First-principles data

compound	space group	method	volume [Å^3/atom]	experiment
Na$_{2}$CdGe$_{2}$Se$_{6}$	Cc, #9	HSEsol	27.2	volume = 27.11 Å³/atom (296 K, diffraction)
Sr$_{2}$CaWO$_{6}$	P2$_{1}$/c, #14	vdW-DF2	14.7	volume = 13.84 Å³/atom (293 K, diffraction)
mullite-type Bi$_{2}$Ga$_{4}$O$_{9}$	-	BEEF-vdW	13.8	volume = 11.52 Å³/atom (293 K, diffraction)
reedmergnerite (NaSi$_{3}$BO$_{8}$)	-	rev-vdW-DF2	11.4	volume = 11.33 Å³/atom (diffraction)
Ag2MoI4O14	C2/c	r2SCANh	14.8	volume = 14.80 Å³/atom (293 K, diffraction)
Na$_{2}$CdSnS$_{4}$	C2, #5	r2SCAN0	26.4	-
α-strontium metasilicate	-	rVV10	15.2	volume = 14.92 Å³/atom (293 K, diffraction)
KH	Fm-3m	SCAN	22.2	volume = 23.15 Å³/atom (diffraction)
AuCu3-type YPt$_{3}$	-	r2SCANh	17.1	volume = 16.84 Å³/atom (diffraction)
lithium fluoride (LiF)	Fm-3m, #225	LDA	7.5	volume = 8.17 Å³/atom (diffraction)
TmAu$_{2}$	I4/mmm, #139	HSE06+D3	19.0	volume = 19.69 Å³/atom (diffraction)
Lu$_{5}$In$_{3}$	P6$_{3}$/mcm, #193	MACE-MPA-0 (a learned potential that was trained on PBE), at its own relaxed structure and not DFT's	27.2	-